Simulation summary

GeSb₂Se₂Te₂ (#166), Bi(Se) center, 1 out of 8 by optB88-vdW -> density of states within about 0.4 eV of the Fermi level 0.359 states/eV per atom
t-lanthanum orthovanadate, (100) surface, 3.8 Å thick layer by r2SCAN (remark: doubtful: it includes the strain energy of another functional's geometry) -> surface energy 0.58 J/m2
AgCa (#63) by LDA -> formation energy -0.34 eV/atom [measured: formation enthalpy = -56 kJ/mol (alpha-TlI type, solution calorimetry)]
GeHfO₈SiZr (#82) by MACE-MPA-0 (machine-learned potential) -> volume 10.4 Å³/atom
CrGeTe2 (P-3m1), (10-10) surface, 10.8 Å film by PBE -> mean distance to the nearest neighbour 2.825 Å, distance between the film's outermost nuclei 9.796 Å, shortest distance between two atoms 2.744 Å
GaSc2AlO6 (R3) by SCAN -> calculated band gap 5.43 eV
Ca₂Sn (dicalcium stannide) (#62), Ag(Ca) center (4-fold site), 1 out of 16 by revPBE -> substitution energy 0.85 eV
CaMgO₂ (#166), (101̄0) surface, 4.6 Å thick layer by PBE -> electron affinity 1.14 eV
LiH (lithium hydride) (#225), Mn(Li) center, 1 out of 27 by PBEsol0 (remark: doubtful) -> calculated widest gap near the Fermi level 2.982 eV
HfZrN2 (C2/m) by PET-OMat-S (machine-learned potential) -> bulk modulus 245 GPa
PdPt (#129) by PET-OMAD-S (machine-learned potential) -> volume 14.8 Å³/atom
F₂I₂KY (#160), free-standing 2D crystal, N = 2 layers by PBE+D3(BJ) -> mean distance to the nearest neighbour 2.637 Å, height between the outermost atoms 18.89 Å, mean spacing of the layers 10.86 Å
Ga3Al3PSb5 (P3m1), Zn substituting for Al (site 2 of 3), 1 in 9 by LDA -> substitution energy 0.44 eV
Cs2FI (R-3m), (11-20) surface, 9.6 Å film by SevenNet-0 (machine-learned potential) -> surface energy 0.04 J/m2
Bi₃SSb₃Se₂Te₆ (#8) by MACE-MPA-0+D3(BJ) (machine-learned potential) -> formation energy -0.27 eV/atom
NbWTe4 (Cm), I substituting for Te (site 2 of 4), 1 in 24 by PET-OMat-S (machine-learned potential) (remark: doubtful: it includes the strain energy of another functional's geometry) -> substitution energy -0.05 eV
BrNa₄P (#166), S(Br) center, 1 out of 4 by vdW-DF2 (remark: doubtful) -> net spin moment of the cell 0.002 μB, largest spin moment on one atom 0.001 μB
orthorhombic perovskite sodium magnesium trifluoride, (100) surface, 11.0 Å thick layer by PBEsol -> electron affinity 2.18 eV
SnGeSeTe (R3m), (11-20) surface, 8.3 Å film by PBEsol -> calculated band gap 0.56 eV
Ca₃CdCl₁₂Rb₄ (#229) by LDA (remark: doubtful: the cell and its end members may not have kept one structure) -> energy of mixing from RbCaCl3 and RbCdCl3 in the Pm-3m structure 1.133 meV/atom
SnMgTiTe4 (R3m), sheet, 2 layers by rev-vdW-DF2 -> magnetic moment 0.06 μB/atom
AlAs₂Ga₂Sb (#8) by PET-OMat-S (machine-learned potential) -> formation energy -0.29 eV/atom
AlBa₂Sb (#38) by PBE -> volume 37.9 Å³/atom
w-BN (P63mc), under +1.5% of biaxial strain in the (0001) plane by HSE06 -> calculated widest gap near the Fermi level 6.642 eV, calculated gap between filled and empty levels 6.642 eV [measured: unstrained BN (hexagonal, P63/mmc): band gap = 6.4 eV (approximate)]
Br₃Cl₃Cs₂Ti (#160), (112̄0) surface, 3.7 Å thick layer by HSE06 -> calculated band gap 3.25 eV
CoNi₃O₆ (#146) by r2SCAN (remark: doubtful: it includes the strain energy of another functional's geometry) -> formation energy -1.14 eV/atom
GaP (gallium monophosphide) (#166), V(P)⁰ center, P-rich chemical potentials, 28 atoms per supercell, biaxial ε∥ = +0.75% in (0001) by PBE -> formation energy 2.40 eV
MoNbP₃Ta (#38) by r2SCAN -> lattice constant a 6.530 Å, lattice constant b 3.293 Å, lattice constant c 17.17 Å, density 8.325 g/cm³, mean distance to the nearest neighbour 2.492 Å, mean distance from Mo to its 6 nearest neighbours 2.477 Å
Al₃AsGaP₃ (#160), V(P)⁰ center (next to 1 Al and 3 Ga), 32-atom supercell, elemental reference states by LDA (remark: doubtful) -> formation energy 3.36 eV
ordered Ta₀.₅Nb₀.₅Al₃ (#65), Nb(Ta)⁰ center, -0.75% biaxial strain in the (010) plane ({001} in the parent tetragonal cell), 32-atom supercell, referenced to the pure elements by PET-OMAD-S (machine-learned potential) -> formation energy -0.42 eV
Al₂As₄In₃P (#8) by PBE -> formation energy -0.34 eV/atom
HfSi2 (C2/c), As substituting for Si (next to 4 Hf and 4 Si), 1 in 20 by PW91 -> density of states within about 0.4 eV of the Fermi level 0.281 states/eV per atom